crystal, space group, measured, method, remark, result
tetragonal KNaIn2Te4, No. 97, -, r²SCAN, -, crystallographic density Dx 4.957 g/cc; nearest-neighbor distance averaged over all atoms 3.035 Å; mean interatomic distance between potassium and its 10 nearest neighbouring atoms 3.648 Å; mean interatomic distance between sodium and its 10 nearest neighbouring atoms 3.648 Å
hexagonal Mn3Co3AsSb2, No. 189, -, PBE, -, crystallographic density Dx 8.372 g/cc; nearest-neighbor distance averaged over all atoms 2.455 Å; a-axis length 6.418 Å; c-axis length 3.670 Å; mean interatomic distance between antimony and its 3 nearest neighbouring atoms 2.497 Å
hexagonal CaLaSn, No. 194, -, PBE, -, crystallographic density Dx 5.242 g/cc; nearest-neighbor distance averaged over all atoms 3.316 Å; a-axis length 5.506 Å; c-axis length 7.182 Å; mean interatomic distance between lanthanum and its 11 nearest neighbouring atoms 3.640 Å; mean interatomic distance between calcium and its 11 nearest neighbouring atoms 3.512 Å
cubic CaZn3F8, No. 221, -, r²SCAN, -, crystallographic density Dx 4.855 g/cc; nearest-neighbor distance averaged over all atoms 2.195 Å; a-axis length 5.101 Å; mean interatomic distance between calcium and its 8 nearest neighbouring atoms 2.276 Å; mean interatomic distance between zinc and its 8 nearest neighbouring atoms 2.187 Å
cubic BaSrZrTiO6, No. 216, -, PBEsol, -, crystallographic density Dx 5.772 g/cc; nearest-neighbor distance averaged over all atoms 2.155 Å; a-axis length 8.090 Å; mean interatomic distance between titanium and its 6 nearest neighbouring atoms 1.964 Å; mean interatomic distance between zirconium and its 6 nearest neighbouring atoms 2.081 Å
Ga4SbAs3, P-43m, -, PBE, -, crystallographic density Dx 5.100 g/cc; nearest-neighbor distance averaged over all atoms 2.535 Å; a-axis length 5.883 Å; mean interatomic distance between gallium and its 4 nearest neighbouring atoms 2.548 Å
trigonal V2Sn2S6TeSe, No. 156, -, rVV10, -, crystallographic density Dx 4.482 g/cc; nearest-neighbor distance averaged over all atoms 2.544 Å; a-axis length 3.615 Å; c-axis length 24.17 Å; mean interatomic distance between vanadium and its 3 nearest neighbouring atoms 2.397 Å
tetragonal SrCaPbTiO6, No. 82, -, PBEsol, -, crystallographic density Dx 6.231 g/cc; nearest-neighbor distance averaged over all atoms 2.078 Å; mean interatomic distance between strontium and its 8 nearest neighbouring atoms 2.689 Å; mean interatomic distance between calcium and its 8 nearest neighbouring atoms 2.606 Å
monoclinic W3MoSe8, No. 6, -, PBE+D3(BJ), -, crystallographic density Dx 8.704 g/cc; nearest-neighbor distance averaged over all atoms 2.543 Å; a-axis length 5.911 Å; unit cell dimension b 3.281 Å; c-axis length 12.58 Å; lattice angle β of the conventional cell 90.13 deg
hexagonal CaMg9Fe2, No. 191, -, PBEsol, -, crystallographic density Dx 2.449 g/cc; nearest-neighbor distance averaged over all atoms 2.824 Å; a-axis length 9.583 Å; c-axis length 3.159 Å; mean interatomic distance between iron and its 9 nearest neighbouring atoms 2.799 Å
cubic MgCd2Pr, No. 225, -, PBE, -, crystallographic density Dx 6.435 g/cc; nearest-neighbor distance averaged over all atoms 3.197 Å; a-axis length 7.384 Å; mean interatomic distance between magnesium and its 8 nearest neighbouring atoms 3.197 Å; mean interatomic distance between cadmium and its 8 nearest neighbouring atoms 3.197 Å
LiMgFe4O8, F-43m, -, PBEsol, "not the ground state; doubtful: the run may have ended in a false, metastable or unconverged electronic or spin state", crystallographic density Dx 4.473 g/cc; nearest-neighbor distance averaged over all atoms 1.965 Å; a-axis length 8.282 Å; mean interatomic distance between lithium and its 4 nearest neighbouring atoms 1.965 Å; mean interatomic distance between magnesium and its 4 nearest neighbouring atoms 1.970 Å
monoclinic SnGeSi6O16, No. 5, -, PBEsol, -, crystallographic density Dx 2.766 g/cc; nearest-neighbor distance averaged over all atoms 1.642 Å; a-axis length 15.96 Å; unit cell dimension b 7.187 Å; c-axis length 7.204 Å; lattice angle β of the conventional cell 116.5 deg
trigonal PdTeSe, No. 156, -, PBEsol, -, crystallographic density Dx 8.094 g/cc; nearest-neighbor distance averaged over all atoms 2.598 Å; mean interatomic distance between tellurium and its 3 nearest neighbouring atoms 2.652 Å; mean interatomic distance between selenium and its 3 nearest neighbouring atoms 2.572 Å
cubic Ga4AsP3, No. 215, -, PBE, -, crystallographic density Dx 4.309 g/cc; nearest-neighbor distance averaged over all atoms 2.402 Å; a-axis length 5.563 Å; mean interatomic distance between arsenic and its 4 nearest neighbouring atoms 2.452 Å; mean interatomic distance between phosphorus and its 4 nearest neighbouring atoms 2.395 Å
rhombohedral NaLiTa2O6, No. 146, -, r²SCAN, -, crystallographic density Dx 6.753 g/cc; nearest-neighbor distance averaged over all atoms 1.978 Å; a-axis length 5.284 Å; c-axis length 14.88 Å; mean interatomic distance between lithium and its 6 nearest neighbouring atoms 2.261 Å; mean interatomic distance between sodium and its 6 nearest neighbouring atoms 2.360 Å
orthorhombic BaSrSnTiO6, No. 25, -, PBE, -, crystallographic density Dx 5.934 g/cc; nearest-neighbor distance averaged over all atoms 2.131 Å; a-axis length 5.722 Å; unit cell dimension b 5.741 Å; c-axis length 4.153 Å; mean interatomic distance between barium and its 12 nearest neighbouring atoms 2.905 Å
CuAu-ordered AlGaN2, -, -, PBE, -, crystallographic density Dx 4.625 g/cc; nearest-neighbor distance averaged over all atoms 1.923 Å; mean interatomic distance between aluminum and its 4 nearest neighbouring atoms 1.907 Å; mean interatomic distance between gallium and its 4 nearest neighbouring atoms 1.969 Å
VB2, Cmmm, VB2 (P6/mmm): density = 5.05 g/cm³, PBEsol, -, crystallographic density Dx 5.233 g/cc; nearest-neighbor distance averaged over all atoms 1.908 Å; mean interatomic distance between vanadium and its 12 nearest neighbouring atoms 2.280 Å
tetragonal Nb2ZrTiO8, No. 121, -, PBE, -, crystallographic density Dx 5.753 g/cc; nearest-neighbor distance averaged over all atoms 1.968 Å; a-axis length 5.007 Å; c-axis length 10.43 Å; mean interatomic distance between niobium and its 4 nearest neighbouring atoms 2.014 Å
triclinic Hf2ZrSi3N8, No. 1, -, PBEsol, -, crystallographic density Dx 6.611 g/cc; nearest-neighbor distance averaged over all atoms 1.804 Å; a-axis length 5.730 Å; unit cell dimension b 5.735 Å; c-axis length 5.752 Å; mean interatomic distance between hafnium and its 4 nearest neighbouring atoms 2.085 Å
MnP-type NiSi, -, "density = 5.86 g/cm³ (B31 (MnP type)), a = 5.182, b = 3.334, c = 5.619 Å (powder X-ray diffraction, on the paper's own axes)", PBE, -, crystallographic density Dx 5.892 g/cc; nearest-neighbor distance averaged over all atoms 2.289 Å; a-axis length 5.200 Å; unit cell dimension b 3.335 Å; c-axis length 5.640 Å; mean interatomic distance between silicon and its 6 nearest neighbouring atoms 2.357 Å
MgCdZnS2O, Cmc21, -, PBE, -, crystallographic density Dx 4.110 g/cc; nearest-neighbor distance averaged over all atoms 2.246 Å; a-axis length 3.811 Å; unit cell dimension b 20.23 Å; c-axis length 5.917 Å; mean interatomic distance between oxygen and its 4 nearest neighbouring atoms 2.057 Å
TaB2, Cmmm, "TaB2 (AlB2 type, P6/mmm): density = 12.6 g/cm³ (X-ray density)", PBEsol, -, crystallographic density Dx 12.39 g/cc; nearest-neighbor distance averaged over all atoms 1.994 Å; mean interatomic distance between tantalum and its 12 nearest neighbouring atoms 2.425 Å